Simulation summary

When SnP3 (No. 166) is calculated with r²SCAN+rVV10, the enthalpy of formation is 0.0 eV per atom.
When LiOH·H2O (No. 1) is calculated with r²SCAN+rVV10, the calculated Eg is 5.4 eV.
When Li3CuRh4O8 (No. 166) is calculated with r²SCAN, the volume per atom is 10 Å³/atom.
When NaMnCrO4 (No. 74) is calculated with r²SCAN+U, the volume per atom is 11 Å³/atom.
We ran r²SCAN+rVV10 on ScHf2TiN5 (No. 8) and found that its volume per atom is 13 Å³/atom.
We ran r²SCAN+U on Sr3Fe2W2O12 (No. 146) and found that its net magnetic moment μ is 0.0 μB/atom.
When AgAuSe (No. 62) is calculated with r²SCAN+rVV10, the crystal density is 9.75 g/cm^3, the signed distance to the hull of all other phases (positive above) is 36 meV/atom and the cohesive energy of the solid is 3.30 eV per atom.
When ordered MgHf0.5Ti0.5O3 (No. 146) is calculated with an optimally tuned hybrid with spin-orbit coupling, the calculated Eg is 6.4 eV.
We ran r²SCAN on Cd4OF6 (No. 137) and found that its net magnetic moment μ is 0.0 μB/atom.
We ran r²SCAN on the (01-12) surface of ScMgIn (P3m1) and found that its surface formation energy is 0.9 J/m^2.
We ran HSE06+D3 on GeSbH4Cl3 (No. 1) and found that its calculated minimum direct band gap is 3.12 eV and its crystal density is 3.04 g/cm^3.
When PbF2 (No. 189) is calculated with HSE, the volume per atom is 16 Å³/atom. Measurements on PbF2 (Fm-3m) find a volume of 17.38 Å³/atom (diffraction).
When ThTi2N4 (No. 59) is calculated with r²SCAN, the net magnetic moment μ is 0.0 μB/atom.
We ran r²SCAN+rVV10 on Sb2C6AsF9 (No. 1) and found that its volume per atom is 13 Å³/atom.
We ran r²SCAN on CsMnTcF6 (Imma) and found that its calculated Eg is 0.9 eV.
We ran r²SCAN+rVV10 on RbSb2O5F (No. 119) and found that its enthalpy of formation is -1.9 eV per atom.
We ran r²SCAN on Y2Ir5P2 (R-3m) and found that its enthalpy of formation is -0.9 eV per atom.
When Na3Zr2Sn2N5 (No. 156) is calculated with r²SCAN, the net magnetic moment μ is 0.0 μB/atom.
When MgMnSe2 (No. 33) is calculated with r²SCAN+rVV10, the largest altermagnetic splitting between spin-up and spin-down bands is 0.05 eV, the average altermagnetic spin splitting is 0.008 eV and the altermagnetic (AM) stabilisation energy ΔE = min(E_non-AM) − min(EAM) is 15.4 meV per magnetic atom.
When Li3Ni3CoO8 (No. 166) is calculated with r²SCAN, the net magnetic moment μ is 0.1 μB/atom.
We ran r²SCAN on tetragonal Nb5Ge3 and found that its enthalpy of formation is -0.5 eV per atom.
We ran r²SCAN+rVV10 on Tl2CrBr4 (No. 64) (remark: the magnetic order is undecided) and found that its net magnetic moment μ is 0.6 μB/atom.
When Ra3SnO4(O2) (No. 47) is calculated with HSE, the calculated Eg is 2.4 eV.
When MoAl4 (No. 8) is calculated with r²SCAN, the enthalpy of formation is -0.3 eV per atom.